| Compound | Space group | System | Theory | Remark | Calculated E_g [eV] | experiment |
|---|---|---|---|---|---|---|
| HfGeTe | P4/nmm | - | r²SCAN | - | 0.00 | - |
| LiBr | P63/mmc | - | HSE06 | - | 6.18 | LiBr (rock salt, Fm-3m): band gap = 7.6 eV (mostly low-temperature values) |
| Tl4BrCl3 | Pmmm, No. 47 | - | HSE06 | - | 2.47 | - |
| U2ZrB4H2 | R-3m, No. 166 | - | PBE | - | 0.00 | - |
| KHSO4 (potassium bisulfate) | P2_12_12_1, No. 19 | - | GW (G₀W₀@r2SCAN) | - | 9.45 | - |
| In2BiPo2 | P-3m1 | - | r2SCAN+rVV10 | - | 0.00 | - |
| Ag3TaS4 | Pmn2_1, No. 31 | - | HSE06 | - | 2.34 | - |
| Na2S | P21/m | - | HSE06 | - | 3.09 | - |
| SbSI (antimony sulfoiodide) | Pnma, No. 62 | - | HSE06+D3 | - | 2.19 | band gap = 1.9 eV (powder, room-temperature diffuse reflectance) |
| CuSbSeBr2 | Pnma, No. 62 | - | HSE06+D3 | - | 1.26 | - |
| Sn4Sb3 | R-3m, No. 166 | - | r²SCAN | - | 0.00 | - |
| BaNd2NiO5 | Immm | - | r2SCAN+rVV10 | 4f levels left out | 1.90 | - |
| Ca3EuN2H2 | R3m, No. 160 | - | r²SCAN | - | 0.17 | - |
| BaSr5O6 | P4/mmm | - | HSE06 | - | 3.62 | - |
| TlAcTe2 | Fm-3m, No. 225 | - | HSE06 | - | 1.13 | - |
| WTe2Cl4 | Cm, No. 8 | spin-restricted | r2SCAN+D4 | - | 0.00 | - |
| Cs3Tl2Cl5 | P4/mmm | - | HSE06 | - | 3.82 | - |
| Tl3TaSe4 (thallium tantalum selenide) | I-43m, No. 217 | - | HSE06 | - | 2.78 | - |
| TlCu2Br3 | Cmcm, No. 63 | - | r2SCAN+rVV10 | - | 2.06 | - |
| Cs2KCd3As3 | P63/mcm | - | HSE06 | - | 0.53 | - |
| CdCr2O7 | R-3c, No. 167 | spin-restricted | r2SCAN+U | - | 2.69 | - |
| Bi2GeTe4 | R-3m, No. 166 | - | vdW-DF3-opt2 | - | 0.48 | band gap = 0.2 eV (0 K) |
| SBr2 (sulfur dibromide) | I-42d, No. 122 | - | HSE06 | - | 2.82 | - |
| GdBS3 | Pna2_1, No. 33 | - | PBE | - | 1.30 | - |
| K3Be2ZnAs3 | P-62m, No. 189 | - | HSE06 | - | 1.65 | - |
| RbNaTa2O6 | Fm-3m, No. 225 | start: r²SCAN | GW (G₀W₀@r2SCAN) | - | 3.91 | - |
| Na3LaI6 | C2, No. 5 | - | HSE06 | - | 4.27 | - |
| Li3AlS3 | P2_1, No. 4 | - | HSE06 | - | 4.97 | - |
| Cs2PdH4 | P42/mnm | - | HSE06 | - | 4.22 | - |
| BaDy2O4 | Pnma | - | HSE06 | 4f levels left out | 4.75 | - |
| CsV3Sn3Sb2 | P3m1 | - | r²SCAN | - | 0.00 | - |
| LaCoAlCmO6 | P21 | - | r2SCAN+U | - | 2.32 | - |